DFT results

We ran DFT-PBE on C15 TiCo2 [Fd-3m] (remark: doubtful) and found that its net spin moment is 0.4 μB/atom.

We ran PBE+U on PrNi2Sb2 [I4/mmm, No. 139] (remark: not the ground state; doubtful: the cell isn't fully relaxed) and found that its net spin moment is 0.4 μB/atom.

When TaV2MoO6 [R3, No. 146] (+0.5% uniaxial strain along [0001]) is calculated with DFT-PBE, the net spin moment is 0.3 μB/atom.

When Ba3NiSi2O8 [C2/c, No. 15] is calculated with DFT-r2SCAN, the net spin moment is 0.1 μB/atom.

We ran DFT-PBEsol on RuIrCo [P3m1] (at 3 GPa) and found that its net spin moment is 0.0 μB/atom.

When Mn2BiCl [P3m1, No. 156] (at 3 GPa) is calculated with DFT-r2SCAN, the net spin moment is 0.0 μB/atom.

When CaY2CrO6 [R-3] (-3% biaxial strain in the (0001) plane) is calculated with BLYP, the net spin moment is 0.2 μB/atom.

We ran DFT-PBEsol on Mn2As [P4/nmm] (+1.2% uniaxial strain along [110]) and found that its net spin moment is 1.6 μB/atom.

When NiTiO3 (R-3) is measured, the saturation moment per atom is 0.446 μB (in a saturating field, 1.5 K, pulsed-field magnetisation). When LiNbO3-type nickel titanate is calculated with DFT-r2SCAN, the net spin moment is 0.0 μB/atom.

When LuFe6Ge3Si3 [P-6m2, No. 187] (+0.8% uniaxial strain along [0001]) is calculated with MS2, the net spin moment is 0.6 μB/atom.

When IrCo2NiAl4 [Pmmm, No. 47] (-0.75% biaxial strain in the (001) plane) is calculated with DFT-r2SCAN, the net spin moment is 0.2 μB/atom.

We ran PBE+D3(BJ) on VMoS2Se2 [P-6m2] (at 4.5 GPa) and found that its net spin moment is 0.1 μB/atom.

We ran DFT-r2SCAN on Ca2TiVO6 [P4/mmm] (at 4.5 GPa) (remark: doubtful) and found that its net spin moment is 0.1 μB/atom.

When Co2AgTi [P-6m2] is calculated with SCAN, the net spin moment is 0.7 μB/atom.

In the lab, CrTe1.6 (alloy, C2/m) at ambient pressure shows a saturation moment per atom of 0.9231 μB (saturation magnetization). We ran DFT (LDA) on Cr5Te8 [P-3m1, No. 164] (at 1 GPa) and found that its net spin moment is 1.1 μB/atom.

We ran DFT-HSE06 on NbVO4 [I41md, No. 109] (-4.5% uniaxial strain along [001]) and found that its net spin moment is 0.3 μB/atom.

When Ba2RuNbO6 [P4/mmm, No. 123] (+3% uniaxial strain along [110], other dimensions held) is calculated with LAK, the net spin moment is 0.1 μB/atom.

We ran DFT-r2SCAN on L10 MnGa [P4/mmm] (at 6 GPa) and found that its net spin moment is 1.4 μB/atom.

We ran DFT-PBE on FeAg [R-3m, No. 166] (+1.6% biaxial strain in the (10-10) plane) and found that its net spin moment is 1.4 μB/atom.

We ran DFT-PBE on Pt11Ni2In9 [C2/m] and found that its net spin moment is 0.0 μB/atom.

We ran DFT-PBE on Mo3VS5Se3 [P3m1] and found that its net spin moment is 0.1 μB/atom.

When MoCrBi4 [C2] is calculated with DFT-PBEsol, the net spin moment is 0.0 μB/atom.

When FeOsBi2I2 [P2/m, No. 10] (+1.5% biaxial strain in the (100) plane) is calculated with DFT-PBEsol, the net spin moment is 0.1 μB/atom.

When Sr2RuTaO6 [P4/mmm, No. 123] (+2.25% uniaxial strain along [110]) is calculated with DFT-PBEsol, the net spin moment is 0.1 μB/atom.